DFT results

- W3MoS8 (Imm2): GFN1-xTB (tight binding) hole eff. mass (directional harmonic avg.) 1.014 m_0
- Y2CoNiO6 (No. 99): SevenNet-0 (machine-learned potential) (remark: without LO-TO splitting) maximum zone-center phonon frequency (no LO-TO splitting) 590 cm-1
- Pb3Ti2SnO9 (No. 6), -1.6% axial strain in the [010] direction: MACE-MPA-0 (machine-learned potential) elastic strain energy 1.337 meV/atom, σ_uniaxial (tensile > 0) -1.797 GPa
- InGaMgO4 (No. 160), +1% [0001] uniaxial strain, lateral dimensions fixed: PBEsol mean NN distance 1.996 Å, minimum first-shell distance around Ga 1.933 Å, longest Ga–X distance (X = first-shell neighbor) 1.968 Å
- SiGe (Pmma), +2.4% biaxial strain in the (100) plane: Tersoff (force field) (remark: without LO-TO splitting) maximum zone-center phonon frequency (no LO-TO splitting) 496 cm-1; vs lab value: Si0.5Ge0.5 (diamond-type random alloy, Fd-3m): highest zone-centre phonon = 490 cm⁻¹ (film, 300 K, Raman scattering)
- Na2Cu4S3 (C2/m), +2.4% biaxial strain in the (010) plane, other dimensions held: r2SCAN mean NN distance 2.431 Å, minimum first-shell distance around Cu 2.265 Å, longest Cu–X distance (X = first-shell neighbor) 2.809 Å
- hcp Y, +1.2% biaxial strain parallel to (0001): PBEsol calculated band gap 0.00 eV; vs lab value: unstrained Y (α, P63/mmc): band gap = 0 eV (a metal, no gap)
- wurtzite MgTe, -3.6% biaxial strain parallel to (0001): GW (G0W0@PBEsol) calculated band gap 3.59 eV; vs lab value: unstrained MgTe (β, wurtzite, P63mc): band gap = 3.49 eV (direct)
- In2Cu (Fm-3m), at 20 GPa: PBEsol electronic DOS in a window of about ±0.2 eV centered on the Fermi energy 0.261 states/eV per atom, average electron speed at the Fermi level 13.47 10⁵ m/s
- WGeSiS6 (P2): PBE mean distance between the tungsten site and the 4 closest atoms 2.212 Å
- L12 ScPd3 (No. 221): PET-MAD-S 1.6 (machine-learned potential) K0 136 GPa
- MgGa2As2 (No. 65): LDA (remark: doubtful) electronic DOS in a window of about ±0.2 eV centered on the Fermi energy 0.374 states/eV per atom